We ran MACE-MPA-0 (machine-learned potential) on AuRbI<sub>4</sub>O<sub>12</sub> (No. 5) and found that its volume is 18.4 Å³ per atom. Experimentally, AuRbI4O12 (C2) has a volume of 16.34 Å³/atom (293 K, diffraction).
When Ni<sub>2</sub>Co<sub>2</sub>Hf<sub>3</sub>Si<sub>5</sub> (No. 25) (at p = 12 GPa) is calculated with HSE06, the density of states within about 0.4 eV of the Fermi energy is 0.355 states/eV per atom.
When KTlInTiCl6 (R3) (-1% biaxial strain in the (11-20) plane) is calculated with MACE-MPA-0 (machine-learned potential), the volume is 30.7 Å³ per atom.
When Sn<sub>2</sub>Cu<sub>2</sub>Te<sub>3</sub> (No. 14) (at p = 2 GPa) is calculated with r²SCAN, the density of states within about 0.4 eV of the Fermi energy is 0.274 states/eV per atom.
When SbBTe (No. 166) is calculated with LDA, the volume is 20.2 Å³ per atom.
When Al<sub>5</sub>ReMn<sub>2</sub> (No. 38) is calculated with GGA-PBEsol, the density of states within about 0.4 eV of the Fermi energy is 0.565 states/eV per atom, the degree of spin polarisation around E<sub>F</sub> is -6.67 % and the highest spin magnetic moment among all atomic sites is 2.443 Bohr magnetons.
When InNbS3 (P21/m) (+0.5% biaxial strain in the (100) plane) is calculated with r2SCAN+D3(BJ), the maximum first-shell bond length around niobium is 2.625 Å and the lattice strain perpendicular to the (100) planes is -0.274 %.
When MnCoPd2Ni8 (P-1) (+2.4% biaxial strain in the (001) plane, other dimensions held) is calculated with GGA-PBEsol, the magnetic moment is 0.92 μB/atom.